Calculated properties

| compound | symmetry | case | method | remark | calculated energy band gap [eV] | experiment |
|---|---|---|---|---|---|---|
| PtPdGeSi | Pmc21 | (010) surface, 6.1 Å film | r2SCAN+SOC | - | 0.00 | - |
| K2S3 | No. 36 | - | PBE | - | 1.25 | - |
| MgScPtSi | No. 186 | (10-10) facet, 11.2 Å film | PW91 | - | 0.00 | - |
| In2PSb | - | (11-20) film, about 9 Å thick ({110} on the underlying cubic axes), with As for the outermost Sb | HSE06 | - | 1.40 | - |
| Nb | Im-3m | (111) surface, 7.6 Å film | optB88-vdW | - | 0.00 | bulk Nb (Im-3m): band gap = 0 eV (a metal, no gap) |
| Bi3SbTe6 | Pm | sheet, 2 layers | HSE06@PBE | - | 0.77 | - |
| CdSnTe3 | R3m | (11-20) surface, 8.8 Å film | PBE+D3(BJ) | - | 0.75 | - |
| HfTiN | No. 31 | (1 0 0) facet, 4.7 Å film | AM05 | - | 0.00 | - |
| Na3YCl6 | No. 148 | - | HSE06@PBE | - | 7.00 | - |
| 2H-Ge | - | (10-10) facet, 13.9 Å film, hydrogen-capped | HSE06 | - | 1.16 | - |
| BSbO4 | I41/amd | (110) surface, 4.4 Å film | HSE06@PBE | - | 3.24 | - |
| Ti3CN2 | No. 164 | (10-10) facet, 7.9 Å film | optB88-vdW | - | 0.00 | - |
| MgHg3S3O | P3m1 | - | PBE0 | doubtful: the k-mesh, or the interpolation on it, may be too coarse | 0.56 | - |
| perovskite LaScO3 | - | - | B3LYP | - | 6.17 | band gap = 6.0 eV (onset of optical conductivity) |
| MgCd2S3 | No. 44 | - | r2SCAN | - | 2.24 | - |
| TiSi2 | - | (001) film, about 8 Å thick, with V for the outermost Ti | PBEsol | - | 0.00 | - |
| InI | No. 63 | - | r2SCAN+rVV10+SOC | - | 1.17 | - |
| AuCuSn8 | No. 21 | (1 0 0) facet, 13.3 Å film | revPBE | - | 0.00 | - |
| InAl3B2As6 | P1 | - | PBEsol | - | 0.26 | - |
| Cd2HgSTe2 | Imm2 | (010) surface, 4.5 Å film | SCAN | - | 1.59 | - |
| Ga5PAs2Sb2 | R3m | (11-20) surface, 6.2 Å film | PBE | - | 0.16 | - |
| BiSbSe2Te | C2/m | sheet, 1 layer | PBEsol+D3 | - | 0.91 | bulk BiSbSe2Te (phase not stated): band gap = 0.3 eV (single crystal, approximate, bulk gap of topological insulator) |
| Bi2Te3 | R-3m | - | PBE0@PBE | - | 0.95 | band gap = 0.15 eV (300 K) |
| Ni2Cu3 | R-3m | (10-11) surface, 4.4 Å film | PBE | - | 0.00 | - |
| PbFCl-type PbFI | - | two-dimensional (2D) nanosheet, 2 layers | GLLB-SC | - | 3.80 | - |
| ordered Ga0.8Al0.2P | No. 44 | (1 0 0) facet, 5.8 Å film | HSE06@PBE | - | 1.15 | - |
| hexagonal diamond Sn | No. 194 | (0001) facet, 15.1 Å film, hydrogen-capped | PBEsol | doubtful: the gap is so narrow that the bands may be crossed or inverted | 0.04 | bulk Sn (α (gray tin)): band gap = 0.0 eV |
| Pb2Si | Imm2 | (010) surface, 20.8 Å film | PBE | - | 0.00 | - |
| MnCdV2O7 | No. 5 | - | optB86b-vdW | not the ground state; doubtful: the result may owe much to the strain of another method's geometry | 0.16 | - |
| HfSe2 | - | two-dimensional (2D) nanosheet | HSE03 | - | 1.14 | - |
| K2NaSbS4 | I-42m | - | PBE0@PBE | - | 4.04 | - |
| Al3B5N8 | Cm | - | r2SCAN | - | 3.84 | - |